Calculated properties

monoclinic YInGa<sub>4</sub>Al<sub>2</sub>N<sub>8</sub> (space group Pm, no. 6), -1.2% [100] uniaxial strain by DFT (LDA) -> calculated minimum direct energy gap 1.578 eV
trigonal GeSi<sub>5</sub>C<sub>6</sub> (space group P3m1, no. 156), under biaxial strain of -1.5% in the (0001) plane by DFT-PBEsol -> calculated minimum direct energy gap 2.989 eV
tetragonal Ga<sub>2</sub>Al<sub>2</sub>B<sub>3</sub>As<sub>7</sub> (space group I-4m2, no. 119), at 10 gigapascals by PBE+D3(BJ) -> calculated minimum direct energy gap 0.473 eV
orthorhombic GaAl<sub>2</sub>P<sub>2</sub>As (space group Imm2, no. 44) by GW (G0W0 from PBE) -> calculated minimum direct energy gap 2.365 eV
alpha-GeSe (space group Pnma, no. 62) by GW (G0W0 from PBE) -> calculated minimum direct energy gap 1.201 eV; vs observed: smallest direct gap = 1.21 eV (orthorhombic layered, 300 K, photoreflectance)
demicheleite-(Cl) (BiSCl), under biaxial strain of -1.5% in the (001) plane by PBE0@PBE -> calculated minimum direct energy gap 3.288 eV; vs observed: unstrained BiSCl (SbSI type, Pnma): band gap = 1.89 eV
orthorhombic YNbO<sub>4</sub> (space group Cmmm, no. 65), at 7.5 gigapascals by GW (G0W0 from PBE) -> calculated minimum direct energy gap 3.809 eV; vs observed: YNbO4 (monoclinic fergusonite, C2/c) at ambient pressure: band gap = 4.56 eV (powder, 300 K, diffuse reflectance)
zinc blende Si<sub>0.5</sub>Ge<sub>0.5</sub> by HSE06+SOC -> calculated minimum direct energy gap 2.177 eV
tetragonal CsAuI<sub>3</sub>, under biaxial strain of -2.4% in the (100) plane by HSE06@PBE -> calculated minimum direct energy gap 1.119 eV; vs observed: unstrained CsAuI3 (I4/mmm): band gap = 1.06 eV (powder, optical absorption edge)
trigonal CaZn<sub>2</sub>P<sub>2</sub> (space group P-3m1, no. 164), under biaxial strain of +1% in the (0001) plane by DFT (LDA) -> calculated minimum direct energy gap 0.796 eV
fluorite TiO<sub>2</sub> (space group Fm-3m, no. 225) by DFT-r2SCAN -> calculated minimum direct energy gap 2.227 eV; vs observed: TiO2 (anatase, I41/amd): smallest direct gap = 3.5 eV
In2GaAlSb4 (space group Pmm2), -1.5% uniaxial strain along [010] by DFT-r2SCAN -> calculated minimum direct energy gap 0.400 eV
tetragonal WO<sub>3</sub> (space group P4/nmm, no. 129) by GW (G0W0 from PBE) -> calculated minimum direct energy gap 1.127 eV; vs observed: WO3 (P21/c): smallest direct gap = 3.5 eV (direct optical gap, photoelectrochemical)
Si by AM05 -> calculated minimum direct energy gap 2.491 eV; vs observed: smallest direct gap = 3.4 eV (diamond, approximate)
Sn2S3Se (space group P3m1) by GW (G0W0 from LDA) -> calculated minimum direct energy gap 1.457 eV
Zn3SSe2 (space group P3m1) by HSE06@PBE -> calculated minimum direct energy gap 2.507 eV
rhombohedral ScAlO<sub>3</sub> (space group R32, no. 155), at 4 gigapascals by DFT-PBEsol -> calculated minimum direct energy gap 4.515 eV
Cu2O (space group Pn-3m) by HSEsol -> calculated minimum direct energy gap 2.101 eV; vs observed: band gap = 2.12 eV (cuprite, simple cubic, 300 K, time-resolved two-photon photoemission)
2H delafossite CuGaO<sub>2</sub> by DFT-HSE06 -> calculated minimum direct energy gap 3.810 eV; vs observed: CuGaO2 (Pna21): band gap = 1.47 eV (powder, diffuse reflectance absorption edge)
trigonal ordered W<sub>0.5</sub>Mo<sub>0.5</sub>Te<sub>2</sub> (space group P-3m1, no. 164) by r²SCAN+rVV10 -> calculated minimum direct energy gap 0.997 eV
trigonal ordered InSe<sub>0.5</sub>S<sub>0.5</sub> (space group P3m1, no. 156) by r²SCAN+D3(BJ) -> calculated minimum direct energy gap 1.031 eV
orthorhombic SnSi<sub>2</sub> (space group Imm2, no. 44) by HSE06@PBE -> calculated minimum direct energy gap 1.185 eV
orthorhombic Hf<sub>2</sub>SnSiO<sub>8</sub> (space group Cmm2, no. 35), under biaxial strain of +1.5% in the (010) plane by PW91 -> calculated minimum direct energy gap 2.506 eV
rhombohedral Ag<sub>3</sub>PS<sub>3</sub> (space group R3c, no. 161), using the Ag<sub>3</sub>AsS<sub>3</sub> cell parameters by DFT-r2SCAN -> calculated minimum direct energy gap 2.202 eV
alpha-BeCl<sub>2</sub> (space group Ibam, no. 72), ε<sub>biax</sub> = +2% in the (100) plane, all other strains zero by GW (G0W0 from PBE) -> calculated minimum direct energy gap 9.352 eV
trigonal Pb<sub>3</sub>Zn<sub>3</sub>S<sub>5</sub>Te (space group P3m1, no. 156), using the Cd<sub>3</sub>Zn<sub>3</sub>S<sub>5</sub>Te cell parameters by DFT (LDA) -> calculated minimum direct energy gap 0.673 eV
orthorhombic ordered Sn<sub>0.5</sub>Ge<sub>0.5</sub>O<sub>2</sub> (space group Cmmm, no. 65), ε<sub>biax</sub> = +1% in the (001) plane, all other strains zero by GW (G0W0 from PBE) -> calculated minimum direct energy gap 2.352 eV
orthorhombic SrMgH<sub>4</sub> (space group Cmc2<sub>1</sub>, no. 36) by mBJ -> calculated minimum direct energy gap 4.954 eV
rock-salt CsCl (space group Fm-3m) by DFT-PBEsol -> calculated minimum direct energy gap 4.941 eV; vs observed: CsCl (Pm-3m): band gap = 8.3 eV
orthorhombic RbNbO<sub>3</sub> (space group Amm2, no. 38), using the KNbO<sub>3</sub> cell parameters by revPBE -> calculated minimum direct energy gap 2.660 eV
CuAu-ordered Ga<sub>0.5</sub>Al<sub>0.5</sub>N by HSE06@PBE -> calculated minimum direct energy gap 4.180 eV
rhombohedral ScIn<sub>2</sub>GaO<sub>6</sub> (space group R3, no. 146) by PBE0 -> calculated minimum direct energy gap 4.540 eV